When bulk Ta (Im-3m) is measured, the band gap is 0 eV (a metal, no gap).
Q: What does HSE06 give for a tantalum(001) slab (space group Im-3m, #229) (film thickness 8.2 Å)?
A: The calculated band-gap energy is 0.00 eV.

Task: estimate the r²SCAN+SOC result for Na5BrI4 (space group I4/mmm).
Answer: reciprocal of the direction-averaged inverse hole effective mass 0.995 m_0